Computed values

* K2TeBr4I2 in #87, +3% (001) biaxial strain: GGA-PBEsol volume per atom 36.8 Å³/atom
* full-Heusler MnCo2Al, (001) biaxial strain, ε∥ = +1.6%, ε⊥ = 0: MACE-MPA-0 (machine-learned potential) energy difference ΔE with respect to the unstrained lattice 7.109 meV atom⁻¹, average in-plane stress (tensile positive) 5.832 GPa
* RbMgBi in P4/nmm: PET-OMat-S (machine-learned potential) Hill-averaged shear modulus GH 11.58 GPa, Young's modulus (Voigt–Reuss–Hill average) 28.44 GPa, single-crystal elastic constant C11 40.53 GPa, single-crystal elastic constant C12 7.77 GPa, single-crystal elastic constant C13 10.18 GPa, single-crystal elastic constant C33 23.48 GPa
* PbSiGe2 in #12, +3% uniaxial strain parallel to [010]: PET-OMat-S (machine-learned potential) lowest ω_opt(Γ) (< 0 if imaginary) 28.82 cm-1
* TiGeN2O in #9: GGA-PBEsol hole effective mass (harmonic mean over directions) 1.826 mₑ, Hill-averaged shear modulus GH 38.05 GPa, Young's modulus (Voigt–Reuss–Hill average) 98.94 GPa, highest phonon frequency at q = 0 for the cell used in the calculation 874.6 cm-1, excess enthalpy over a mechanical mixture of Cmc21 Ge2N2O and Cmc21 Ti2N2O 33.12 meV atom⁻¹, isotropic Poisson ratio (VRH) 0.300
* K2AlTlTe4 in #121: LDA volume per atom 31.3 Å³/atom
* Ni2AuCd in #123: BEEF-vdW electronic DOS in a window of about ±0.2 eV centered on the Fermi energy 0.963 states/eV per atom, ⟨vF⟩ 2.820 10⁵ m/s
* Ba2SeTe in P4/mmm: MS0 volume per atom 40.7 Å³/atom
* Mg3Ga3Si2TaO14 in #150: GGA-PBEsol (remark: without LO-TO splitting) ω_max(Γ) 994 cm-1
* BaZrS3 in #65: r²SCAN+SOC (remark: doubtful) hole effective mass (harmonic mean over directions) 0.681 mₑ
* Cs2PbCl2At2 in #139, under 1.5 GPa: HSE volume per atom 42.3 Å³/atom
* RaPtBr6 in #166: GGA-PBEsol lowest ω_opt(Γ) (< 0 if imaginary) -34.09 cm-1
* ordered Hf0.75Ti0.25S2 in #166: r²SCAN mass per unit volume 5.244 g/cm³, mean nearest-neighbour (NN) spacing 2.489 angstrom, unit-cell edge length a 7.285 angstrom, unit-cell edge length c 17.36 angstrom, mean nearest-neighbour (NN) distance of titanium for a coordination number of 6 2.455 angstrom, mean nearest-neighbour (NN) distance of hafnium for a coordination number of 6 2.536 angstrom
* Cs4Au2PSb in #38: r²SCAN (remark: without LO-TO splitting) ω_max(Γ) 300 cm-1
* Cd5S2Se2Te in R3m: GGA-PBEsol volume per atom 27.8 Å³/atom
* YAgOSe in #166: TASK electron effective mass 0.49 mₑ
* YHfInAl in #99: HSE incompressibility 83 GPa
* Hf5Ta in #189: OFR2 volume per atom 21.1 Å³/atom
* AlS in #194, under 3 GPa: DD-RSH-CAM theoretical band-gap energy 2.48 eV
* Ca2PdAu in #225: HSE volume per atom 23.3 Å³/atom
* LiNbSe3 in #161: r²SCAN volume per atom 22.5 Å³/atom
* Zr2As in #139, +1% uniaxial strain parallel to [001]: GGA-PBEsol volume per atom 19.2 Å³/atom
* HfTi2Ga in #47: r²SCAN volume per atom 17.5 Å³/atom
* ZrTiPd in #129, (001) biaxial strain, ε∥ = +1.6%, ε⊥ = 0: r²SCAN mean nearest-neighbour (NN) spacing 2.815 angstrom, min. Zr–1NN distance 2.946 angstrom, largest Zr–ligand distance in the first coordination shell 3.362 angstrom
* RbTlIn2Cl4 in #10, +3.6% (010) biaxial strain: DD-RSH-CAM theoretical band-gap energy 3.74 eV
* orthorhombic Ag3Sn: LAK electronic DOS in a window of about ±0.2 eV centered on the Fermi energy 0.244 states/eV per atom
* ordered Sc2Se1.75S1.25 in #5: PET-MAD-S 1.6 (machine-learned potential) Hill-averaged shear modulus GH 38.19 GPa, Young's modulus (Voigt–Reuss–Hill average) 92.15 GPa, highest phonon frequency at q = 0 for the cell used in the calculation 330.8 cm-1, excess enthalpy over a mechanical mixture of Fddd Sc2S3 and Fddd Sc2Se3 7.754 meV atom⁻¹, isotropic Poisson ratio (VRH) 0.206, aggregate compressional wave velocity VP 5.162 km/s
* Ga2AlPTe3 in #8: HSE (remark: doubtful) hole effective mass (harmonic mean over directions) 0.355 mₑ
* LaPtGe2As in #107: HSE formation enthalpy -0.81 eV/atom
* CaCAs2 in R-3m: PBE0@PBE theoretical minimum direct band gap 1.964 eV
* In2S3 in #167, -2% (11-20) biaxial strain: HSE unit-cell edge length a 6.522 angstrom, unit-cell edge length c 17.31 angstrom, mass per unit volume 4.991 g/cm³, mean nearest-neighbour (NN) spacing 2.531 angstrom, min. S–1NN distance 2.525 angstrom, largest S–ligand distance in the first coordination shell 2.731 angstrom [lab value: unstrained In2S3 (R-3c): a = 6.561, c = 17.57 Å (diffraction); unstrained In2S3 (β, I41/amd): density = 4.63 g/cm³ (300 K)]
* CaY2O4 in #63: r²SCAN+D3(BJ) formation enthalpy -3.68 eV/atom